Calculated properties

r²SCAN+rVV10 gives Na₂ScPaTe₄ (P2/m, monoclinic) a largest spin magnetic moment in an atom-centered sphere of 1.33 Bohr magnetons.
DFT (r2SCAN) gives FeCu₄Al₅ (P4/mmm, tetragonal) a largest spin magnetic moment in an atom-centered sphere of 1.00 Bohr magnetons.
DFT (r2SCAN) predicts that NpCuPO (P4/nmm, tetragonal) has a largest spin magnetic moment in an atom-centered sphere of 2.81 Bohr magnetons.
r²SCAN+U predicts that Mn₂AlO₄ (Pnma, orthorhombic) has a largest spin magnetic moment in an atom-centered sphere of 4.19 Bohr magnetons, an average spin splitting in the highest 1 eV of occupied states of 0.018 eV, an avg. spin splitting (CBM to CBM + 1 eV) of 0.004 eV and an E(best non-AM order) − E(best AM order) of 2.1 meV per magnetic atom.
r²SCAN+rVV10 gives Cs2EuMgSb2 (P-4m2) a largest spin magnetic moment in an atom-centered sphere of 6.87 Bohr magnetons.
DFT (r2SCAN) predicts that KAg5F8 (P1) has a largest spin magnetic moment in an atom-centered sphere of 0.46 Bohr magnetons.
Experimentally, MnB2 (P6/mmm) has an ordered moment of 2.6 μB (powder, for Mn, neutron diffraction). DFT (r2SCAN) gives AlB2-type MnB₂ a largest spin magnetic moment in an atom-centered sphere of 2.90 Bohr magnetons.
r²SCAN+U gives ZnFeTi(PO₄)₃ (R3c, rhombohedral) a largest spin magnetic moment in an atom-centered sphere of 4.00 Bohr magnetons, an average spin splitting in the highest 1 eV of occupied states of 0.009 eV, an avg. spin splitting (CBM to CBM + 1 eV) of 0.004 eV and an E(best non-AM order) − E(best AM order) of 5.7 meV per magnetic atom.
DFT (r2SCAN) gives FeSc₇Cl₁₂ (R-3, rhombohedral) a largest spin magnetic moment in an atom-centered sphere of 0.35 Bohr magnetons.
DFT (r2SCAN) gives YCo₃GeB (P6/mmm, hexagonal) a largest spin magnetic moment in an atom-centered sphere of 0.25 Bohr magnetons.
DFT (r2SCAN) predicts that Mo₂CoRh₅ (Amm2, orthorhombic) has a largest spin magnetic moment in an atom-centered sphere of 1.82 Bohr magnetons.
r²SCAN+rVV10 predicts that YbUPo₄ (Imm2, orthorhombic) has a largest spin magnetic moment in an atom-centered sphere of 2.26 Bohr magnetons.